MACE-MPA-0 (machine-learned potential) predicts that Ru3Rh2CoAl6 [Immm] (remark: without LO-TO splitting) has a highest Γ-point phonon frequency of 344 cm⁻¹.
GAM gives a neutral O interstitial in MgCu5Ga2 [P4/mmm] (32-atom cell) an average DOS within approximately ±0.4 eV of the Fermi level of 0.255 states/eV per atom.
r²SCAN gives columbite-type SnO2 a calculated band-gap energy of 2.07 eV. Measurements on SnO2 (Pbcn) find a band gap of 3.74 eV (film, optical transmission).
SOGGA gives the (10-10) MgYAl surface [P63/mmc] (17.4 Å film) a WF of 3.50 eV.
HISS predicts that the (100) ordered SnAs0.8P0.2 surface [I4/mmm] (6.0 Å film) has a calculated band-gap energy of 0.00 eV.
PET-OMat-S (machine-learned potential) predicts that Mg2ScCu [I4/mmm] has a volume of 19.7 Å³ per atom.
HSE gives the (100) YPdAuAg surface [I-4m2] (4.2 Å film) a WF of 3.93 eV.
HSE gives a platinum-on-ruthenium substitution in RuCo2Al3 [P4/mmm] (1 in 4) an average DOS within approximately ±0.4 eV of the Fermi level of 0.163 states/eV per atom.
GGA-PBEsol gives a neutral vacant cadmium site in LiCdBO3 [P-6] (36-atom cell, from the pure elements) (remark: doubtful) a formation enthalpy of 4.68 eV.
GGA-PBEsol gives the (100) ScZrTi2P2 surface [I4mm] (7.3 Å film) an average DOS within approximately ±0.2 eV of the Fermi level of 1.038 states/eV per atom.
HSE predicts that the (001) facet of rutile (TiO2) (7.4 Å film) has a valence band maximum below the vacuum level of 6.62 eV. In the lab, the (001) surface of TiO2 (P42/mnm) shows an ionisation energy of 7.36 eV (single crystal, (001) face, photoelectron spectroscopy).
B3LYP predicts that a cadmium-on-silver substitution in AgNCO [R-3] (8.33% Cd) (remark: doubtful: the cell isn't fully relaxed) has a calculated largest gap near E_F of 1.623 eV, a calculated E_gap (HOMO-LUMO) of 1.389 eV, a net spin magnetic moment per cell of 1 μ_B and a largest single-site spin moment (m_max) of 0.236 μ_B.
HSE gives a niobium-on-indium substitution in monoclinic InTaO4 (1 in 4) a substitutional energy of -1.06 eV.
HSE gives a neutral carbon interstitial in Pd2AuIn [P4/mmm] (32-atom cell, from the pure elements) (remark: doubtful: it includes the strain energy of another functional's geometry) a formation enthalpy of 3.72 eV.
DD-r2SCANH gives an oxygen-on-nitrogen substitution (site 5 of 6) in BaWN3 [P1] (1 in 18) a calculated largest gap near E_F of 1.509 eV, a calculated E_gap (HOMO-LUMO) of 1.509 eV, a net spin magnetic moment per cell of 1 μ_B and a largest single-site spin moment (m_max) of 0.257 μ_B.
GGA-PBEsol gives the (100) BeAg2SnSe4 surface [I-4] (11.8 Å film) a calculated band-gap energy of 0.00 eV.